Compound, Symmetry, Case, experimental value, Functional, Remark, Result
zinc-blende mercury selenide, "F-43m, No. 216", -, "shear modulus = 14.8 GPa (isotropic average of measured elastic constants), C11 = 59.5 GPa (300 K, 10 MHz ultrasonic pulse-echo), C12 = 44 GPa (cubic), C44 = 22 GPa (at 300 K, by pulse-echo sound-velocity measurements), Poisson's ratio = 0.361 (isotropic average of measured elastic constants)", WC, -, Voigt–Reuss–Hill shear modulus 13.87 GPa; VRH-averaged elastic modulus E 38.16 GPa; elastic stiffness c11 60.75 GPa; elastic stiffness c12 46.49 GPa; elastic stiffness c44 21.60 GPa; Poisson's ratio (Voigt–Reuss–Hill average) 0.376
orthorhombic AuI (gold(I) iodide), "Cmcm, No. 63", -, -, vdW-DF2, -, Voigt–Reuss–Hill shear modulus 3.63 GPa; VRH-averaged elastic modulus E 9.62 GPa; Poisson's ratio (Voigt–Reuss–Hill average) 0.325
tetragonal PtCo2PdNi4, "P-4m2, No. 115", -, -, EAM (force field), -, Voigt–Reuss–Hill shear modulus 60.74 GPa; VRH-averaged elastic modulus E 164.3 GPa; elastic stiffness c11 226.9 GPa; elastic stiffness c12 166.1 GPa; elastic stiffness c13 163.4 GPa; elastic stiffness c33 233.7 GPa
tetragonal Fe4PtAl5, "P4/mmm, No. 123", -, -, MACE-MPA-0 (machine-learned potential), -, Voigt–Reuss–Hill shear modulus 82.75 GPa; VRH-averaged elastic modulus E 210.6 GPa; elastic stiffness c11 199.3 GPa; elastic stiffness c12 128.1 GPa; elastic stiffness c13 122.3 GPa; elastic stiffness c33 247.5 GPa
rhombohedral Hf2V3Fe, "R-3m, No. 166", -, -, MACE-MPA-0 (machine-learned potential), -, Voigt–Reuss–Hill shear modulus 56.99 GPa; VRH-averaged elastic modulus E 153.1 GPa; elastic stiffness c11 220.4 GPa; elastic stiffness c12 118.3 GPa; elastic stiffness c13 134.4 GPa; elastic stiffness c33 265.1 GPa
tetragonal TiMnCo6, "P4/mmm, No. 123", -, -, MACE-MPA-0 (machine-learned potential), -, Voigt–Reuss–Hill shear modulus 76.87 GPa; VRH-averaged elastic modulus E 197.3 GPa; elastic stiffness c11 203.9 GPa; elastic stiffness c12 115.8 GPa; elastic stiffness c13 132.6 GPa; elastic stiffness c33 198.1 GPa
NaCl-type radium oxide, -, -, -, PET-MAD-S 1.6 (machine-learned potential), -, Voigt–Reuss–Hill shear modulus 22.28 GPa; VRH-averaged elastic modulus E 59.19 GPa; elastic stiffness c11 90.87 GPa; elastic stiffness c12 40.80 GPa; elastic stiffness c44 20.61 GPa; Poisson's ratio (Voigt–Reuss–Hill average) 0.328
trigonal Cd3Zn5S4Se4, "P3m1, No. 156", -, -, Stillinger-Weber (force field), -, Voigt–Reuss–Hill shear modulus 33.92 GPa; VRH-averaged elastic modulus E 87.76 GPa; elastic stiffness c11 117.5 GPa; elastic stiffness c12 48.88 GPa; elastic stiffness c13 45.02 GPa; elastic stiffness c33 125.1 GPa
cubic Sc4P3Bi, "Pm-3m, No. 221", at the lattice parameters of Y4P3Bi, -, SOGGA11, -, Voigt–Reuss–Hill shear modulus 32.75 GPa; VRH-averaged elastic modulus E 76.47 GPa; elastic stiffness c11 80.02 GPa; elastic stiffness c12 17.48 GPa; elastic stiffness c44 33.77 GPa; Poisson's ratio (Voigt–Reuss–Hill average) 0.168
AgCdGaTe3, Cm, Cm order with 57% unlike pairs, -, PET-OMAD-S+D3(BJ) (machine-learned potential), -, Voigt–Reuss–Hill shear modulus 15.19 GPa; VRH-averaged elastic modulus E 41.40 GPa; Γ-point frequency of the computational cell's topmost phonon branch 232.4 cm⁻¹; energy relative to the Cm ordering with 71% unlike pairs 1.675 meV atom⁻¹; Poisson's ratio (Voigt–Reuss–Hill average) 0.362; polycrystalline longitudinal elastic wave velocity v_l 3.382 km s⁻¹
CaTi2O4-type magnesium aluminate, -, -, "MgAl2O4 (Fd-3m): transverse speed of sound = 5.5 km/s (300 K, isotropic average from single-crystal moduli); MgAl2O4 (cubic, Fd-3m): Poisson's ratio = 0.268 (293 K, polycrystal average from single-crystal data); MgAl2O4 (spinel, Fd-3m): shear modulus = 108 GPa (single crystal, 298 K, Hill average from single-crystal elastic constants), Young's modulus = 272 GPa (293 K), longitudinal speed of sound = 9.76 km/s (single crystal, 298 K, Hill average from single-crystal elastic constants)", PBEsol, -, Voigt–Reuss–Hill shear modulus 126.6 GPa; VRH-averaged elastic modulus E 315.9 GPa; Poisson's ratio (Voigt–Reuss–Hill average) 0.247; polycrystalline longitudinal elastic wave velocity v_l 9.786 km s⁻¹; isotropic aggregate V_S 5.670 km s⁻¹
tetragonal Ce2FeO4, "I4/mmm, No. 139", -, -, SevenNet-l3i5 (machine-learned potential), doubtful: it relaxed to a cell whose proportions differ from the given one's by over 8%, Voigt–Reuss–Hill shear modulus 15.76 GPa; VRH-averaged elastic modulus E 45.36 GPa; elastic stiffness c11 148.1 GPa; elastic stiffness c12 101.8 GPa; elastic stiffness c13 107.8 GPa; elastic stiffness c33 204.0 GPa
cubic Ti4B3C, "Pm-3m, No. 221", -, -, PET-OMAD-S (machine-learned potential), -, Voigt–Reuss–Hill shear modulus 88.92 GPa; VRH-averaged elastic modulus E 231.6 GPa; elastic stiffness c11 426.4 GPa; elastic stiffness c12 79.65 GPa; elastic stiffness c44 54.90 GPa; Poisson's ratio (Voigt–Reuss–Hill average) 0.302
tetragonal Sr3HfSnO7, "I4mm, No. 107", -, -, MACE-MPA-0 (machine-learned potential), -, Voigt–Reuss–Hill shear modulus 74.30 GPa; VRH-averaged elastic modulus E 187.3 GPa; elastic stiffness c11 255.3 GPa; elastic stiffness c12 55.08 GPa; elastic stiffness c13 76.30 GPa; elastic stiffness c33 248.0 GPa
orthorhombic TaSn2, "Fddd, No. 70", -, -, SevenNet-0 (machine-learned potential), -, Voigt–Reuss–Hill shear modulus 22.88 GPa; VRH-averaged elastic modulus E 63.15 GPa; Poisson's ratio (Voigt–Reuss–Hill average) 0.380; polycrystalline longitudinal elastic wave velocity v_l 3.389 km s⁻¹; isotropic aggregate V_S 1.492 km s⁻¹; Debye temperature Θ_D from the average sound velocity 177.6 K
orthorhombic CaSiOSe2, "P212121, No. 19", -, -, PBEsol, -, Voigt–Reuss–Hill shear modulus 23.41 GPa; VRH-averaged elastic modulus E 55.72 GPa; Poisson's ratio (Voigt–Reuss–Hill average) 0.190; polycrystalline longitudinal elastic wave velocity v_l 4.035 km s⁻¹; isotropic aggregate V_S 2.496 km s⁻¹
tetragonal TiAl4, "I4/m, No. 87", -, -, PET-MAD-S 1.6 (machine-learned potential), -, Voigt–Reuss–Hill shear modulus 45.60 GPa; VRH-averaged elastic modulus E 116.2 GPa; elastic stiffness c11 120.3 GPa; elastic stiffness c12 59.60 GPa; elastic stiffness c13 73.49 GPa; elastic stiffness c33 115.9 GPa
triclinic C4Br4S3, "P-1, No. 2", -, -, rVV10, -, Voigt–Reuss–Hill shear modulus 6.16 GPa; VRH-averaged elastic modulus E 16.27 GPa; Poisson's ratio (Voigt–Reuss–Hill average) 0.320
CoPtRh3Al3, P4mm, -, -, MACE-MPA-0 (machine-learned potential), -, Voigt–Reuss–Hill shear modulus 96.21 GPa; VRH-averaged elastic modulus E 249.3 GPa; elastic stiffness c11 309.8 GPa; elastic stiffness c12 135.3 GPa; elastic stiffness c13 163.3 GPa; elastic stiffness c33 284.1 GPa
orthorhombic Y4As3Bi, "Cmmm, No. 65", -, -, PET-OMat-S (machine-learned potential), -, Voigt–Reuss–Hill shear modulus 41.56 GPa; VRH-averaged elastic modulus E 103.6 GPa; Poisson's ratio (Voigt–Reuss–Hill average) 0.247; polycrystalline longitudinal elastic wave velocity v_l 4.467 km s⁻¹; isotropic aggregate V_S 2.590 km s⁻¹; Debye temperature Θ_D from the average sound velocity 287.2 K
hexagonal Nb6FeBi2, "P-62m, No. 189", -, -, MACE-MPA-0 (machine-learned potential), -, Voigt–Reuss–Hill shear modulus 50.41 GPa; VRH-averaged elastic modulus E 137.3 GPa; elastic stiffness c11 233.1 GPa; elastic stiffness c12 153.6 GPa; elastic stiffness c13 129.7 GPa; elastic stiffness c33 206.8 GPa
tetragonal LiIn3P2Te2, "P-4m2, No. 115", -, -, N12, -, Voigt–Reuss–Hill shear modulus 17.66 GPa; VRH-averaged elastic modulus E 46.38 GPa; elastic stiffness c11 84.64 GPa; elastic stiffness c12 15.99 GPa; elastic stiffness c13 29.80 GPa
Ce2MoO6, I-42m, -, -, PET-OMat-S (machine-learned potential), -, Voigt–Reuss–Hill shear modulus 17.31 GPa; VRH-averaged elastic modulus E 48.79 GPa; elastic stiffness c11 105.7 GPa; elastic stiffness c12 69.76 GPa; elastic stiffness c13 79.76 GPa; elastic stiffness c33 164.7 GPa
tetragonal MgPtAu6, "I4/mmm, No. 139", -, -, EAM (force field), -, Voigt–Reuss–Hill shear modulus 25.95 GPa; VRH-averaged elastic modulus E 73.58 GPa; elastic stiffness c11 161.0 GPa; elastic stiffness c12 132.1 GPa; elastic stiffness c13 148.4 GPa; elastic stiffness c33 182.8 GPa